Computed values

chalcopyrite-type ZnGeP2; r2SCANh; calculated band gap: 1.92 eV; vs experiment: band gap 2.0 eV (single crystal, absorption edge and electroreflectance)
BaCdO2 [Pnma]; G0W0 with spin-orbit coupling; calculated band gap: 2.47 eV
BaSnF6 [R-3]; HSE06; calculated band gap: 7.83 eV
Li2BeGeO4 [I-4]; r2SCAN; calculated band gap: 5.39 eV
CaHfN2 [R-3m]; DD-r2SCANH with spin-orbit coupling; calculated band gap: 1.56 eV
CdHfO3 [R-3]; DD-r2SCANH with spin-orbit coupling; calculated band gap: 5.54 eV
wurtzite InN [P63mc]; HSE06; calculated band gap: 0.71 eV; vs experiment: band gap 0.7 eV (approximate)
LiMgNbO4 [P4322]; HSE06; calculated band gap: 5.47 eV